tetragonal NbSrO₂S in P4/mmm by LDA => volume 15.6 Å³ per atom
orthorhombic tridymite (silica) in C222₁, (001)-plane biaxial strain: -2% by Vashishta (force field) => volume 13.9 Å³ per atom [experiment: unstrained SiO2 (C2221): volume = 15.08 Å³/atom (diffraction)]
cubic double perovskite cesium silver indium bromide, at 6 GPa by PBE => volume 30.0 Å³ per atom
tetragonal HgK₂O₂ in I4/mmm by PBE+SOC => volume 21.1 Å³ per atom [experiment: volume = 21.42 Å³/atom (diffraction)]
1T-tin disulfide, (0001)-plane biaxial strain: -1.2% by PET-OMat-S+D3(BJ) (machine-learned potential) => volume 22.3 Å³ per atom
cubic SrTiO3 in Pm-3m, started as Pm-3m by PBE => volume 12.3 Å³ per atom [experiment: volume = 11.91 Å³/atom (diffraction)]
trigonal TiSSe in P3m1 by PBE+D3(BJ) => volume 19.3 Å³ per atom
monoclinic NbTaZrN₃ in C2/c, under uniaxial strain of +1% in the [001] direction by CHGNet 0.3.0 (machine-learned potential) => volume 11.3 Å³ per atom